DFT results

TaMn2B in Cmcm by HISS => calculated bandgap energy 0.00 eV
LaYCd6 in P4/mmm, 1 + 1 superlattice by r²SCAN (remark: doubtful: it includes the strain energy of another functional's geometry) => heat of formation -0.33 eV per atom
B2 RhGa in Pm-3m by GGA-PBEsol => atomic volume 13.4 Å³ per atom [lab value: volume 13.55 Å³/atom (diffraction)]
KBaP in F-43m by HSE => heat of formation -0.78 eV per atom
PbSnSSe in Cm by HSE => calculated bandgap energy 1.23 eV
Pt2AgIn in P4/mmm by r²SCAN => mass density 15.08 g/cm3, mean NN distance 2.818 Å, lattice parameter a 2.988 Å, c 7.560 Å, mean interatomic distance between indium and its 12 nearest neighbouring atoms 2.863 Å
Ag₂AuIn in P3m1 by TPSS => atomic volume 18.6 Å³ per atom
Zr2SnPt in C2/m, 2 + 2 superlattice by GGA-PBEsol => calculated bandgap energy 0.00 eV
Pb2CdHgS3Se in R3m, 1 + 1 superlattice by MACE-MPA-0 (machine-learned potential) => heat of formation -0.38 eV per atom
Rb₂Al₂BiAsH₂ in Pm, 3/3 SL by PET-MAD-S 1.6+D3(BJ) (machine-learned potential) => atomic volume 25.4 Å³ per atom
HfZrTiAlN in Pmma, 2/2 SL by PET-OMat-S (machine-learned potential) => atomic volume 16.2 Å³ per atom
Cr₅Sn in Cmmm by TPSS (remark: doubtful: it includes the strain energy of another functional's geometry) => heat of formation 0.19 eV per atom
LaLuK₂F₈ in P4/mmm, 2/2 SL by SevenNet-l3i5 (machine-learned potential) => heat of formation -3.75 eV per atom
MnRh₅ in Cmmm by WC => total magnetic moment per atom 0.32 μB/atom
WCo₄Pt in F-43m by HSE => atomic volume 12.9 Å³ per atom
ZnSiSbAs in Pc, 2 + 2 superlattice by PET-OMat-S (machine-learned potential) => polycrystalline shear modulus in the Voigt-Reuss-Hill approximation 32.99 GPa, Young's modulus E in the Hill approximation 82.66 GPa, polycrystalline Poisson's ratio ν (Hill average) 0.253, polycrystalline longitudinal sound velocity 4.560 km/s, transverse sound velocity vt of the polycrystalline aggregate 2.623 km/s, elastic Debye temperature θD 296.1 K
MgPtGa in P6₃/mmc by HSE12 => DOS within ~0.4 eV of EF 0.237 states/eV per atom
InSb₂Te₄, two-dimensional crystal by rev-vdW-DF2 => work function φ 4.85 eV
W₂C₃ in Cmcm by WC => DOS within ~0.4 eV of EF 0.350 states/eV per atom
Ir₂Ni₄Al₂C in P4/mmm by TPSS => DOS within ~0.4 eV of EF 0.389 states/eV per atom
YNi₂Ge₂ in P4/nmm by HSE12s => DOS within ~0.4 eV of EF 0.362 states/eV per atom
CaLaTeSe in P4mm, 4 + 4 superlattice by HSE => calculated bandgap energy 0.00 eV
LaTaO₄ in P2/c by HSE => calculated bandgap energy 5.48 eV
Cu6TiIn in P21/m, 2 + 2 superlattice by r²SCAN => mean interatomic distance between titanium and its 12 nearest neighbouring atoms 2.637 Å, mean interatomic distance between indium and its 12 nearest neighbouring atoms 2.691 Å